Calculations on Sn3SeS2 (P2_1/c) with r2SCAN yield a V/N of 26.5 Å³/atom.
Calculations on Al2Pt2Ca (P4/nmm) with r²SCAN+rVV10 yield a V/N of 18.3 Å³/atom.
With r2SCAN, we obtain for Bi7Sr (Pm-3m) a V/N of 35.8 Å³/atom.
With r2SCAN, we obtain for GeOsS (P2/m) a V/N of 16.9 Å³/atom.
With optB86b-vdW, we obtain for HgKSb (P6_3/mmc) a V/N of 33.9 Å³/atom.
Calculations on Hg4Mg6Sr5P10 (C2/m) with r2SCAN yield a V/N of 23.4 Å³/atom.
Calculations on CuTlS (P4/nmm) with r²SCAN+rVV10 yield a V/N of 20.5 Å³/atom.
With optB86b-vdW, we obtain for TaTe (P6_3/m) a V/N of 27.7 Å³/atom.
Calculations on Sn2CdMgO6 (R3) with HSE06 yield a V/N of 11.8 Å³/atom.
Calculations on Ru4LaCaSi4 (P4/mmm) with r²SCAN+rVV10 yield a V/N of 17.2 Å³/atom.
With r2SCAN, we obtain for Na2ZrS3 (C2/m) a V/N of 21.0 Å³/atom.
With r2SCAN, we obtain for Pd2BaAsP (I4/mmm) a V/N of 20.5 Å³/atom.
With HSE06, we obtain for Sn2SiN4 (Fd-3m) a V/N of 11.2 Å³/atom.
With PBEsol, we obtain for PbTb2C (P6_3/mmc) a V/N of 22.6 Å³/atom.
Calculations on PbBr2 (P4_2/mnm) with r2SCAN yield a V/N of 38.6 Å³/atom. When PbBr2 (Pnma) is measured, the volume is 30.34 Å³/atom (diffraction).
With r2SCAN, we obtain for PbCa3S (Pm-3m) a V/N of 30.1 Å³/atom.
With PBEsol, we obtain for KZr3C2O2 (P3m1) a V/N of 13.5 Å³/atom.
Calculations on ZnCu3S8 (R-3) with r2SCAN yield a V/N of 16.5 Å³/atom.
Calculations on CuCaSb (P6_3/mmc) with r²SCAN+rVV10 yield a V/N of 23.0 Å³/atom. In experiments on it, the volume is 23.29 Å³/atom (diffraction).
Calculations on Ga2Rh3Sr (P6/mmm) with r2SCAN yield a V/N of 17.6 Å³/atom.
Calculations on BaH2 (P4/nmm) with r²SCAN+rVV10 yield a V/N of 18.4 Å³/atom. As measured, BaH2 (Pnma) has a volume of 18.54 Å³/atom (diffraction).
With r2SCAN, we obtain for MoNb2CN2 (Amm2) a V/N of 11.4 Å³/atom.
With r²SCAN+rVV10, we obtain for CsBiI4O12 (Cc) a V/N of 16.9 Å³/atom.
With r²SCAN+rVV10, we obtain for InScOCl2 (Cmcm) a V/N of 22.8 Å³/atom.